DFT results

(11-20)-oriented CaSn2Te3 surface (P-3m1), film 4.5 angstroms in thickness
functional: r²SCAN+SOC
remark: doubtful: it includes the strain energy of another functional's geometry
surface energy per unit area: 0.23 J m-2

PbTe, (11-20) slab, ≈11-Å-thick layer
functional: GGA-PBEsol
cell parameter a: 7.741 Å
b: 7.846 Å
average nearest-neighbor distance: 3.137 Å
thickness excluding van der Waals radii: 8.800 Å

Mo4Nb5Ru (P4/mmm)
functional: GGA-PBEsol
bulk modulus: 236 GPa

AuCsSSe2 (C2/c), neutral selenium vacancy defect, 30-site supercell
functional: HSEsol
theoretical largest energy gap near the Fermi level: 1.959 eV
theoretical HOMO-LUMO gap: 1.959 eV

Zr2N2Te (P63/mmc), (11-20) surface, 7.3 Å film
functional: DFT-LDA
VBM depth below vacuum: 5.23 eV

Ba3Sr3Mg2 (Immm)
functional: GGA-PBEsol
Debye temperature from elastic wave velocities: 149.4 K

AlGaInSb3 (Pm), aluminum-site zinc (site 2 of 2), 1/4 substitution
functional: HSE
energy of substitution: 0.68 eV

Ag2Al5Sr (Immm), silver-site gold, 1/8 substitution
functional: BEEF-vdW
DOS within ~0.4 eV of E_F: 0.300 states/eV per atom

O6Ru2Sr (P-31m), ruthenium-site indium, doped with 16.7% indium
functional: vdW-DF2
remark: doubtful: the moment doesn't fit the electron count, so bands are partly filled on this k-mesh
theoretical HOMO-LUMO gap: 0.000 eV

(100)-oriented BiMg8 surface (I4/mmm), film 9.7 angstroms in thickness
functional: DFT-LDA
vacuum work function: 3.65 eV

As4GaIn3 (Cm), gallium-site aluminum (site 1 of 2), 1/6 substitution
functional: r²SCAN
energy of substitution: -0.36 eV

AgCuIn2Se8Sn2 (Imm2)
functional: mBEEF
remark: doubtful: it includes the strain energy of another functional's geometry
CuInSnSe4–AgInSnSe4 mixing energy (Imma endmembers as reference): 5.788 meV atom⁻¹

Ni6SnY12 (Im-3), nickel-site platinum, 1/12 substitution
functional: r²SCAN-L
remark: doubtful: it includes the strain energy of another functional's geometry
energy of substitution: -1.63 eV

wurtzite ZnSe (P63mc), Mo substituting for Zn, 1 in 18
functional: r²SCAN
remark: doubtful: a missing or small moment may come from starting with too little spin, or none
cell spin magnetic moment: 0.000 Bohr magnetons
largest local spin magnetic moment μ_spin: 0.014 Bohr magnetons

(100)-oriented Mg2S4SeZn3 surface (I-4m2), film 7.8 angstroms in thickness
functional: HSE
surface energy per unit area: 0.48 J m-2

(100)-oriented IrSi2Ti2 surface (P4/mbm), film 12.2 angstroms in thickness
functional: r²SCAN
vacuum work function: 4.23 eV

La4Te7 (Cmm2)
functional: r²SCAN+D3(BJ)-ATM
DOS within ~0.4 eV of E_F: 0.148 states/eV per atom

AgBSe2, (110) film, about 8 Å thick (on the ordered crystal's own axes)
functional: GGA-PBEsol
electron affinity (EA): 3.83 eV

BiCuSeTe (R-3m), free-standing 2D crystal, number of layers: 1
functional: r²SCAN+rVV10
remark: doubtful: it includes the strain energy of another functional's geometry
ΔH_f: -0.18 eV/atom

(110)-oriented BaSr2Zn surface (P4mm), film 8.5 angstroms in thickness
functional: r²SCAN
vacuum work function: 2.55 eV

(11-20)-oriented Co2Ni4Pd surface (R-3m), film 3.8 angstroms in thickness
functional: GGA-PBEsol
vacuum work function: 4.64 eV

cubic AsB
functional: r²SCAN
average volume per atom: 13.7 Å³/atom
measured: volume = 13.63 Å³/atom (diffraction)

Ba2GaSr (P4/mmm)
functional: PET-OMAD-S (machine-learned potential)
average volume per atom: 43.2 Å³/atom

InPt7 (Fm-3m)
functional: HSE
DOS within ~0.4 eV of E_F: 0.918 states/eV per atom